[HISS] paramontroseite VO2 (space group Pnma), +2% biaxial strain in the (001) plane: atomic volume = 10.8 A^3/atom; vs experiment: unstrained VO2 (Pnma): volume = 11.21 Å³/atom (diffraction)
[r²SCAN] YScPt (space group P4/nmm): cell parameter a = 4.466 Å, c = 6.980 Å, ρ = 7.848 g/cm^3, average nearest-neighbor distance = 2.766 Å
[SCAN+rVV10] AgCsRbSb (space group P2_1/m): atomic volume = 38.9 A^3/atom
[HSE] Sn2GeSi (space group P3m1): heat of formation = 0.14 eV atom⁻¹
[HSE] K4O3Pd2S3 (space group Cm): ρ = 3.666 g/cm^3, average nearest-neighbor distance = 2.294 Å, cell parameter a = 6.235 Å, lattice constant b = 10.64 Å, c = 7.140 Å, β (conventional cell) = 101.0 °
[r²SCAN] SrCaLa4In2N2 (space group I4/mmm), +3.6% uniaxial strain along [110]: frequency of the lowest Γ-point optical mode (negative values denote imaginary frequencies) = -125.3 1/cm
[PET-OMAD-S (machine-learned potential)] LuScN2 (space group Cmmm): heat of formation = -1.83 eV atom⁻¹
[HSE06+BSE] yavapaiite-type BaGeO8P2: binding energy Eb of the lowest-energy direct exciton = 1.218 eV, RI at 589 nm (incl. excitons) = 1.744
[PBEsol+DMFT] H5K2Ti (space group P4/mmm): calculated bandgap energy = 0.00 eV
[r²SCAN] TeZr3 (space group Pm-3n), lattice parameters set to Ti3Te values: calculated bandgap energy = 0.00 eV
[HSEsol] Au2LaSn2 (space group I4/mmm) (remark: without LO-TO splitting): highest phonon wavenumber at q = 0 (without LO–TO splitting) = 206 1/cm
[GGA-PBEsol] Sn2GeSi5 (space group Pm): G_Hill = 41.17 GPa, E_VRH = 103.3 GPa, VRH Poisson's ratio = 0.254, Vickers hardness HV from an empirical formula = 6.216 GPa, longitudinal wave velocity of the polycrystalline aggregate = 5.622 km s⁻¹, polycrystalline transverse sound velocity = 3.227 km s⁻¹
[GGA-PBEsol] CsIr3Rb2S6 (space group Cm), ε_biax = +2% in the (001) plane: calculated bandgap energy = 1.18 eV
[vdW-DF-C09] Ca2Mg3Pd2 (space group C2/m), ε_biax = +2% in the (001) plane: density of states N(E) averaged over approximately EF ± 0.2 eV = 0.511 states/eV per atom
[SevenNet-l3i5 (machine-learned potential)] LaCu2GeSi (space group I4mm): atomic volume = 17.7 A^3/atom
[r²SCAN] CdNSY (space group R-3m) (remark: doubtful: it includes the strain energy of another functional's geometry): heat of formation = -0.91 eV atom⁻¹
[PET-OMat-S (machine-learned potential)] Ba2O6SeZn (space group Fm-3m): G_Hill = 44.08 GPa, E_VRH = 117.7 GPa, elastic stiffness constant C11 = 139.5 GPa, elastic stiffness constant C12 = 109.2 GPa, elastic stiffness constant C44 = 86.92 GPa, VRH Poisson's ratio = 0.336
[r²SCAN] Ge3P4 (space group P-43m): ρ = 3.986 g/cm^3, average nearest-neighbor distance = 2.354 Å, cell parameter a = 5.222 Å, ⟨dNN⟩ (Ge site, 4-fold coordination) = 2.354 Å
[GGA-PBEsol] SrZn2As2 (space group P-3m1): bulk elastic modulus = 61 GPa
[SCAN] GeSi4 (space group C2/m) (remark: doubtful: it includes the strain energy of another functional's geometry): heat of formation = 0.01 eV atom⁻¹
[GGA-PBEsol] OsBiSb (space group Pmn21): atomic volume = 22.5 A^3/atom
[GGA-PBEsol] BeZn4SeTe4 (space group Imm2), -1.5% biaxial strain in the (001) plane: calculated smallest valence-to-conduction band gap at the same k-point = 1.375 eV
[r²SCAN] AlAuBaGe2 (space group I4mm): ρ0λ along c = 24.30 10⁻¹⁶ Ω m²
[DD-r2SCANH] ordered Sc0.625In0.375N (space group Immm): calculated bandgap energy = 1.78 eV
[HSE] ordered K0.5Li2.5H2At (space group C222): calculated smallest valence-to-conduction band gap at the same k-point = 4.308 eV
[HSE] AgEuGe2Pt (space group I-4m2) (remark: not the ground state): density of states N(E) averaged over approximately EF ± 0.2 eV = 0.391 states/eV per atom, electron spin polarization in an energy window around EF = -2.59 %, G_Hill = 37.58 GPa, E_VRH = 98.54 GPa, elastic stiffness constant C11 = 144.7 GPa, elastic stiffness constant C12 = 37.93 GPa
[r²SCAN] In3Mg2Zr3 (space group C222) (remark: doubtful: the cell and its end members may not have kept one structure): energy of mixing ΔE_mix (reference states: MgZr3 and MgIn3, both in space group I4/mmm) = -128.0 meV atom⁻¹
[N12] AlCuIrRu (space group F-43m): frequency of the lowest Γ-point optical mode (negative values denote imaginary frequencies) = 128.4 1/cm
[HSE] Mg4AlGa3As4O4 (space group P1): electron effective mass m* = 0.21 m0
[DD-r2SCANH] MnS (space group I-4m2): max. atomic spin moment ms = 4.427 Bohr magnetons; vs experiment: MnS (α, Fm-3m): ordered moment = 5 μB (for Mn, 4.2 K)
[GGA-PBEsol] TiRhAg (space group C2/c): frequency of the lowest Γ-point optical mode (negative values denote imaginary frequencies) = 74.71 1/cm
[HSE] Au3Ba2Pb (space group Pmm2), lattice parameters set to Ba2Au3Ge values (remark: without LO-TO splitting): highest phonon wavenumber at q = 0 (without LO–TO splitting) = 157 1/cm